DFT results

[PBE+D3(BJ)] Sn2SSe3 (P3m1), +1% biaxial strain in the (0001) plane: average volume per atom = 25.0 Å³/atom
[DFT (PBEsol)] rhombohedral ZrSi4C5 (R3m, rhombohedral): computed direct band gap = 0.731 eV
[MACE-MPA-0 (machine-learned potential)] trigonal MgCdZn8O10 (P3m1, trigonal): isotropic shear modulus μ (Hill approximation) = 36.22 GPa, aggregate Young's modulus Y (VRH) = 98.84 GPa, C11 = 173.0 GPa, C12 = 99.89 GPa, C13 = 88.74 GPa, C33 = 193.9 GPa
[DFT (PBE)] tetragonal Sr2HfZrO6 (P4/mbm, tetragonal), +1.2% biaxial strain in the (001) plane: average volume per atom = 14.3 Å³/atom
[HSE06 hybrid DFT] MoZrTiS6, sheet: computed energy gap = 0.00 eV
[HSE06@PBE] trigonal Na3Li3Sb2 (P3m1, trigonal), on the lattice of Na3Li3As2: computed direct band gap = 1.974 eV
[PBE+D3] trigonal Cd2Zn2S3Se (P3m1, trigonal), +3.6% uniaxial strain along [1-100]: average electron effective mass = 0.13 mₑ
[CHGNet 0.3.0 (machine-learned potential)] tetragonal SiGe (I-4m2, tetragonal): average volume per atom = 17.2 Å³/atom
[GFN1-xTB (tight binding)] orthorhombic NbW3S8 (Pmm2, orthorhombic), +1.2% biaxial strain in the (010) plane: average volume per atom = 17.2 Å³/atom
[DFT (PBE)] trigonal AlGaNAs (P3m1, trigonal): average volume per atom = 16.8 Å³/atom
[PET-OMat-S (machine-learned potential)] Mn2SSe (P3m1) (remark: not the ground state): average volume per atom = 24.3 Å³/atom
[PW91] cubic La3AlGe (Pm-3m, cubic): DOS within ~0.2 eV of EF = 1.093 states/eV per atom
[DFT-LDA] monoclinic HfNb5N6 (C2/m, monoclinic), -2.4% uniaxial strain along [100]: DOS within ~0.4 eV of EF = 0.351 states/eV per atom, energy difference ΔE with respect to the unstrained lattice = 6.672 meV per atom, uniaxial stress σ (positive in tension) = -7.574 GPa
[GW (G₀W₀@PBE)] cubic HfO2 (Fm-3m, cubic): computed direct band gap = 5.326 eV [experiment: HfO2 (monoclinic, P21/c): smallest direct gap 5.61 eV (powder, 300 K, diffuse reflectance)]
[vdW-DF-C09] tetragonal MgPd6Au (P4/mmm, tetragonal): DOS within ~0.2 eV of EF = 0.993 states/eV per atom
[PBE+D3(BJ)] triclinic ReSSe (P-1, triclinic), -2% biaxial strain in the (001) plane: unit cell dimension a = 6.333 Å, length of lattice vector b = 6.433 Å, unit cell dimension c = 7.007 Å, density ρ = 8.830 g/cm³, average nearest-neighbour interatomic distance = 2.407 Å, min. Se–1NN distance = 2.473 Å